BaNiF4 (Cmc21): theory against experiment

### Néel temperature
| source | value | notes |
|---|---|---|
| r2SCAN+U fit to orders, Monte Carlo | 44 K | calculated |
| r2SCAN linear response, Monte Carlo | 70 K | calculated |
| r2SCAN+U | 45 K | calculated |
| experiment | 70 K | - |

### Polarization
| source | value | notes |
|---|---|---|
| r2SCAN, at 0 K, by one route | 7.1 μC/cm² | calculated |
| r2SCAN+U | 8 μC/cm² | calculated |
| experiment | 6.7 μC/cm² | spontaneous polarisation |

### Volume
| source | value | notes |
|---|---|---|
| r2SCANh | 14.44 Å³/atom | calculated |
| DFT (PBEsol) | 14.26 Å³/atom | calculated |
| HSE06+D3 | 14.42 Å³/atom | calculated |
| RPBE | 16.14 Å³/atom | calculated |
| r2SCAN+D4 | 14.35 Å³/atom | calculated |
| r2SCAN+D3 | 14.29 Å³/atom | calculated |
| DFT-LDA | 13.31 Å³/atom | calculated |
| HSE06 hybrid DFT | 14.87 Å³/atom | calculated |
| r2SCAN meta-GGA | 14.46 Å³/atom | calculated |
| DFT (PBE) | 15.17 Å³/atom | calculated |
| B3LYP | 15.28 Å³/atom | calculated |
| PBE0 | 14.84 Å³/atom | calculated |
| PBE+U | 15.14 Å³/atom | calculated |
| r2SCAN0 | 14.39 Å³/atom | calculated |
| experiment | 14.59 Å³/atom | 296 K, diffraction |